{"formula": "Hf3Ti3Ru4Ir2", "sg": "P4/mmm, #123", "xc": "HSEsol", "DOS near EF (about ±0.4 eV) [states/eV per atom]": 0.450}
{"formula": "Mn14CrCo", "sg": "P4/mmm", "case": "at 12 GPa", "xc": "DFT (r2SCAN)", "DOS near EF (about ±0.4 eV) [states/eV per atom]": 1.270}
{"formula": "Rh5CoAl6", "sg": "Cmmm, #65", "xc": "optB86b-vdW", "DOS near EF (about ±0.4 eV) [states/eV per atom]": 0.356}
{"formula": "Zr3Ta4C7", "sg": "R3m, #160", "xc": "LAK", "DOS near EF (about ±0.4 eV) [states/eV per atom]": 0.252}
{"formula": "HfVNi4", "sg": "Pmmn", "case": "on the lattice of VMoNi4", "xc": "mTASK", "DOS near EF (about ±0.4 eV) [states/eV per atom]": 0.729}
{"formula": "AgPtB", "sg": "P-3m1", "xc": "HSE12s", "remark": "doubtful: the cells may differ in a second way, such as a distortion that only some of them made, so their differences needn't come from the stated change", "DOS near EF (about ±0.4 eV) [states/eV per atom]": 0.336}
{"formula": "BaCaRu2O6", "sg": "Pmn21", "xc": "MGGAC", "DOS near EF (about ±0.4 eV) [states/eV per atom]": 0.831}
{"formula": "MnNi10", "sg": "C2/m, #12", "case": "+1.2% strain applied along the [010] axis", "xc": "DFT-PBEsol", "DOS near EF (about ±0.4 eV) [states/eV per atom]": 1.439, "spin polarization P close to the Fermi level [%]": -39.90, "largest local spin magnetic moment μ_spin [μB]": 3.043, "total energy per atom referenced to zero strain [meV atom⁻¹]": 0.793, "uniaxial stress (tension positive) [GPa]": 2.115}
{"formula": "Hf6Co4Cu5Au", "sg": "Amm2, #38", "case": "at p = 4 GPa", "xc": "DFT-PBEsol", "DOS near EF (about ±0.4 eV) [states/eV per atom]": 0.722}
{"formula": "tetragonal mercury oxide", "xc": "rev-vdW-DF2", "remark": "doubtful", "DOS near EF (about ±0.4 eV) [states/eV per atom]": 0.388}
{"formula": "Ti4Nb4W4CoCu3", "sg": "P-43m, #215", "xc": "HISS", "DOS near EF (about ±0.4 eV) [states/eV per atom]": 0.604, "spin polarization P close to the Fermi level [%]": 8.93, "largest local spin magnetic moment μ_spin [μB]": 1.843}
{"formula": "TaNbBiO7F", "sg": "Amm2", "xc": "DFT-PBEsol", "DOS near EF (about ±0.4 eV) [states/eV per atom]": 0.125}
{"formula": "VSn4S8Se2", "sg": "P3m1, #156", "xc": "DFT (LDA)", "DOS near EF (about ±0.4 eV) [states/eV per atom]": 0.217, "spin polarization P close to the Fermi level [%]": 66.77, "largest local spin magnetic moment μ_spin [μB]": 1.119}
{"formula": "In5Ga3Bi8", "sg": "C2/m", "xc": "hybrid DFT (HSE06)", "remark": "doubtful", "DOS near EF (about ±0.4 eV) [states/eV per atom]": 0.518}
{"formula": "VIrGe", "sg": "P-42m", "xc": "optB86b-vdW", "DOS near EF (about ±0.4 eV) [states/eV per atom]": 0.457}
{"formula": "Pt5CoCu4Bi2", "sg": "Cm, #8", "xc": "DFT (r2SCAN)", "DOS near EF (about ±0.4 eV) [states/eV per atom]": 0.415, "spin polarization P close to the Fermi level [%]": -12.14, "largest local spin magnetic moment μ_spin [μB]": 2.146}
{"formula": "Ba4Pd4Li3CdZn4", "sg": "R3m, #160", "xc": "DFT-PBEsol", "DOS near EF (about ±0.4 eV) [states/eV per atom]": 0.542, "modulus of rigidity (Hill average) [GPa]": 14.93, "Young's modulus (Voigt–Reuss–Hill average) [GPa]": 39.92, "elastic stiffness c11 [GPa]": 78.98, "elastic stiffness c12 [GPa]": 43.45, "elastic stiffness c13 [GPa]": 23.09}
{"formula": "Sb2AsTe", "sg": "R-3m", "xc": "DFT-PBEsol", "DOS near EF (about ±0.4 eV) [states/eV per atom]": 0.551}
{"formula": "FeCoPd4Ni10", "sg": "C2/m, #12", "case": "-0.5% strain applied along the [010] axis", "xc": "HSE03", "DOS near EF (about ±0.4 eV) [states/eV per atom]": 0.407, "spin polarization P close to the Fermi level [%]": -47.41, "largest local spin magnetic moment μ_spin [μB]": 3.422}
{"formula": "neptunium disilicide", "sg": "C2/c, #15", "case": "under biaxial strain of +4.5% in the (001) plane, other dimensions fixed", "xc": "DFT (LDA)", "DOS near EF (about ±0.4 eV) [states/eV per atom]": 2.113}
{"formula": "LaMnGe", "sg": "Pmmn, #59", "case": "parallel spin configuration", "xc": "DFT-PBEsol", "DOS near EF (about ±0.4 eV) [states/eV per atom]": 0.913, "spin polarization P close to the Fermi level [%]": -43.46, "largest local spin magnetic moment μ_spin [μB]": 1.938, "observed": "LaMnGe (P4/nmm): ordered moment 2.41 μB (for Mn, 280 K, neutron powder diffraction)"}
{"formula": "Y6In3O2", "sg": "I4/mmm, #139", "case": "+1.6% equibiaxial strain in (001)", "xc": "DFT-PBEsol", "DOS near EF (about ±0.4 eV) [states/eV per atom]": 0.525, "total energy per atom referenced to zero strain [meV atom⁻¹]": 4.513, "average in-plane stress (tensile positive) [GPa]": 1.957}
{"formula": "Nb5B6", "sg": "Cmmm", "case": "-0.8% biaxial strain in the (100) plane", "xc": "DFT (r2SCAN)", "DOS near EF (about ±0.4 eV) [states/eV per atom]": 0.263, "total energy per atom referenced to zero strain [meV atom⁻¹]": 2.663, "average in-plane stress (tensile positive) [GPa]": -4.974}
{"formula": "MgPt2Si2", "sg": "Cmcm", "xc": "hybrid DFT (HSE06)", "DOS near EF (about ±0.4 eV) [states/eV per atom]": 0.195}
{"formula": "Y2Au2ZnHg2", "sg": "P-1, #2", "case": "P-1 configuration, 25% heteroatomic pairs", "xc": "hybrid DFT (HSE06)", "remark": "doubtful: a label or description may not fit the structure that was computed", "DOS near EF (about ±0.4 eV) [states/eV per atom]": 0.402}
{"formula": "LaMnSiN", "sg": "P4/nmm, #129", "case": "AFM, alternating (001) planes", "xc": "hybrid DFT (HSE06)", "DOS near EF (about ±0.4 eV) [states/eV per atom]": 0.362, "largest local spin magnetic moment μ_spin [μB]": 3.015}
{"formula": "Ta4Ru2NiAl9", "sg": "P4mm, #99", "case": "-3% equibiaxial strain in (001)", "xc": "MGGAC", "DOS near EF (about ±0.4 eV) [states/eV per atom]": 0.561}
{"formula": "In2Au4BiSb", "sg": "Amm2, #38", "xc": "DFT-PBEsol", "DOS near EF (about ±0.4 eV) [states/eV per atom]": 0.379}
{"formula": "Mg4La2AuAg", "sg": "Amm2, #38", "case": "Amm2 configuration, 44% heteroatomic pairs", "xc": "MS-PBEl", "DOS near EF (about ±0.4 eV) [states/eV per atom]": 0.629}
{"formula": "Zr2Ti2Cr3N7", "sg": "R3m, #160", "xc": "optPBE-vdW", "DOS near EF (about ±0.4 eV) [states/eV per atom]": 0.402, "spin polarization P close to the Fermi level [%]": 4.97, "largest local spin magnetic moment μ_spin [μB]": 2.379}
{"formula": "Co2BiSbO8", "sg": "Immm, #71", "xc": "mBEEF", "DOS near EF (about ±0.4 eV) [states/eV per atom]": 0.231}
{"formula": "Fe7Ni5", "sg": "Pmm2, #25", "xc": "hybrid DFT (HSE06)", "DOS near EF (about ±0.4 eV) [states/eV per atom]": 0.346, "spin polarization P close to the Fermi level [%]": -42.99, "largest local spin magnetic moment μ_spin [μB]": 3.138}